Ba1 Be1 Mg2 Se4 (Ama2); HSEsol; atomic volume: 25.7 Å3/atom
As1 K1 Sn1 (P6_3mc); vdW-DF3-opt2; atomic volume: 31.3 Å3/atom; vs experiment: volume = 31.13 Å³/atom (diffraction)
Gd1 In1 (P4/mmm); DFT (r2SCAN); atomic volume: 26.9 Å3/atom; vs experiment: volume = 26.70 Å³/atom (diffraction)
Ge1 Hf1 Ni1 (Pnma); DFT (r2SCAN); atomic volume: 15.1 Å3/atom
sodium metaborate (NaBO2) (R-3c); hybrid DFT (HSE06); atomic volume: 17.5 Å3/atom
Ta1 Te4 W1 (Pmn2_1); r2SCAN+rVV10; atomic volume: 26.1 Å3/atom
Gd4 Li1 N3 O2 (P3m1); DFT (r2SCAN); atomic volume: 14.8 Å3/atom
TaNi3 (Pmma); DFT (r2SCAN); atomic volume: 12.0 Å3/atom; vs experiment: TaNi3 (Pmmn): volume = 12.34 Å³/atom (diffraction)
USiSe (I4/mmm); DFT-PBE; atomic volume: 20.8 Å3/atom
Ag1 Ba2 O6 U1 (I4/mmm); r2SCAN+U; atomic volume: 16.1 Å3/atom
Be3Sc2F12 (R-3c); PBE0; atomic volume: 15.2 Å3/atom
Cl13 Mn4 Na2 Ni1 (C2/m); r2SCAN+U; atomic volume: 23.5 Å3/atom
Au1 Lu1 Sn1 (P6_3mc); DFT (r2SCAN); atomic volume: 23.5 Å3/atom; vs experiment: Au1 Lu1 Sn1 (F-43m): volume = 23.58 Å³/atom (diffraction)
Hf1 Mn1 O8 V2 (I-4m2); r2SCAN+U; atomic volume: 11.9 Å3/atom
Cl3 Cs2 K1 (Cmcm); r2SCAN+rVV10; atomic volume: 34.3 Å3/atom
Li1 Ni2 Sb2 Ta1 (R3m); DFT-PBEsol; atomic volume: 17.0 Å3/atom
copper monobromide (CuBr) (P3_121); rev-vdW-DF2; atomic volume: 22.2 Å3/atom; vs experiment: CuBr (F-43m): volume = 23.09 Å³/atom (diffraction)
SrHBr (P63/mmc); DFT-PBE; atomic volume: 22.7 Å3/atom; vs experiment: SrHBr (P4/nmm): volume = 21.99 Å³/atom (diffraction)
Tm2Ni9Be8 (R-3m); DFT-PBE; atomic volume: 11.2 Å3/atom
KCrCl3 (Cc); r2SCAN+U+rVV10; atomic volume: 24.6 Å3/atom
As1 Au1 Na2 (F-43m); DFT (r2SCAN); atomic volume: 19.0 Å3/atom
Co3NiPtCu (C2); DFT (r2SCAN); atomic volume: 11.8 Å3/atom
Cl2 I1 W1 (C2); r2SCAN+U+rVV10; atomic volume: 27.1 Å3/atom
RbKS (Pnma); HSEsol; atomic volume: 31.4 Å3/atom